Computed values

With LDA, we obtain for Hf$_{3}$SSe$_{2}$Te$_{3}$ [P3m1, no. 156] a computed energy band gap of 0.00 eV.
Calculations on K$_{2}$PbAs$_{2}$ [Ibam, no. 72] with r²SCAN yield a volume per atom of 35.6 Å^3/atom.
With PBEsol, we obtain for Zn$_{3}$SnHg$_{2}$S$_{6}$ [P1, no. 1] (-1.2% uniaxial strain along [100]) a strain energy of 0.490 meV per atom and a uniaxial stress (tension positive) of -0.562 GPa.
With r²SCAN+D3(BJ), we obtain for C14H14N4O6 [P-1] a computed direct gap E$_{g}$,dir of 2.279 eV.
With HSE06, we obtain for Sb$_{2}$S$_{2}$Se [Immm, no. 71] a computed direct gap E$_{g}$,dir of 0.334 eV. When Sb2S2Se (alloy, Pnma) is measured, the band gap is 1.42 eV (film, optical transmission).
With r²SCAN+D3(BJ)-ATM, we obtain for C2H9N4O4As [Cc] (at 1.5 GPa) a computed direct gap E$_{g}$,dir of 5.348 eV.
Calculations on MgNbOsAl [F-43m] with r²SCAN (remark: doubtful) yield a hole effective mass (harmonic mean over directions) of 0.489 mₑ.
With rVV10, we obtain for MnC₁₈N₅H₁₆O₄ [P1̄] (remark: doubtful) an electron band mass of 3.07 mₑ.
With r²SCAN, we obtain for TiPtNi$_{2}$Si$_{4}$ [Pm, no. 6] (-3% uniaxial strain along [001], other dimensions held) a mean nearest-neighbour distance of 2.325 Å, a shortest Si–neighbor distance in the first coordination shell of 2.250 Å and a maximum distance from Si to its first-shell neighbors of 2.629 Å.
With B3LYP, we obtain for CuNbO$_{3}$ [C2/m, no. 12] a computed direct gap E$_{g}$,dir of 2.652 eV. In the lab, it shows a smallest direct gap of 2.09 eV (powder, diffuse reflectance).
Calculations on NiAuIn [Imma, no. 74] (+1.6% uniaxial strain along [010]) with WC yield a volume per atom of 18.2 Å^3/atom.
Calculations on Nb3InC [Cmcm] with PBEsol yield a computed energy band gap of 0.00 eV.
With PBEsol, we obtain for W$_{3}$MoO$_{12}$ [Pmm2, no. 25] (+1% biaxial strain in the (010) plane) a strain energy of 1.797 meV per atom and an avg. in-plane stress (+ = tension) of 2.285 GPa.
Calculations on Y$_{4}$CdAuZn$_{2}$ [Pmm2, no. 25] (+2.25% biaxial strain in the (100) plane) with PBEsol yield a volume per atom of 23.1 Å^3/atom.
Calculations on Y$_{12}$InSn$_{3}$ [P4/mmm, no. 123] with PBEsol yield a volume per atom of 26.9 Å^3/atom.
Calculations on RuO$_{2}$ [C2/m, no. 12] with HSE06 yield a DOS near E$_{F}$ (about ±0.2 eV) of 0.240 states/eV per atom.
Calculations on NaCl-type KBr (+3% uniaxial strain along [111]) with DD-RSH-CAM yield a computed energy band gap of 7.57 eV. In experiments on unstrained KBr (Fm-3m), the band gap is 7.4 eV.
With MACE-MPA-0 (machine-learned potential), we obtain for Ba$_{3}$HfGeO$_{7}$ [I4mm, no. 107] a wavenumber of the lowest-lying optical phonon at the Brillouin zone centre (negative if imaginary) of -179.7 cm^-1.
Calculations on CrFe$_{6}$Ge$_{6}$ [P6/mmm, no. 191] with PBEsol+DMFT yield a largest persistent d-electron local moment in the paramagnet of 3.981 μB and a largest instantaneous d-electron local moment of 4.128 μB.
Calculations on Zr$_{2}$Hf$_{2}$C$_{3}$N [R$\bar{3}$m, no. 166] with PBEsol yield a volume per atom of 12.3 Å^3/atom.
With r²SCAN, we obtain for MnAlSi [Pnma, no. 62] a computed direct gap E$_{g}$,dir of 1.075 eV.
Calculations on IrO$_{3}$ [R$\bar{3}$c, no. 167] (-2% biaxial strain in the (11-20) plane) with PBEsol yield a DOS near E$_{F}$ (about ±0.2 eV) of 0.438 states/eV per atom, a strain energy of 8.824 meV per atom and an avg. in-plane stress (+ = tension) of -6.418 GPa.
With SevenNet-l3i5+D3(BJ) (machine-learned potential), we obtain for ZnSc$_{2}$GeO$_{6}$ [P$\bar{3}$m1, no. 164] a volume per atom of 12.1 Å^3/atom.
With PBEsol, we obtain for LaYAl2 [Fm-3m] a ρ of 4.778 g/cc, a mean nearest-neighbour distance of 3.168 Å, a unit-cell parameter a of 7.317 Å and a minimum nearest-neighbour distance for Al of 3.168 Å.
With LDA, we obtain for FeAu$_{2}$In$_{2}$ [P$\bar{3}$m1, no. 164] a magnetization M of 0.61 μB/atom.
With SOGGA, we obtain for MgAgCd2Te4 [Ama2] a volume per atom of 32.5 Å^3/atom.
Calculations on Mo$_{4}$S$_{3}$SeTe$_{4}$ [P3m1, no. 156] with vdW-DF2 yield a volume per atom of 24.9 Å^3/atom.
With RPA@r²SCAN, we obtain for SbAlF$_{6}$ [R$\bar{3}$, no. 148] a heat of formation of -2.98 eV atom⁻¹.
Calculations on Sc$_{4}$RhCo$_{3}$ [P4/mmm, no. 123] with WC yield a computed energy band gap of 0.00 eV.
Calculations on Ti$_{3}$Te$_{4}$ [R$\bar{3}$, no. 148] (-1% biaxial strain in the (0001) plane) with PBEsol yield a strain energy of 0.417 meV per atom and an avg. in-plane stress (+ = tension) of -0.219 GPa.
Calculations on Mg4ZnSeTe4 [Cm] with HSE06 yield a volume per atom of 31.2 Å^3/atom.
Calculations on Mg3Zn5S6Te2 [P3m1] with vdW-DF2 yield a hole effective mass (harmonic mean over directions) of 0.305 mₑ.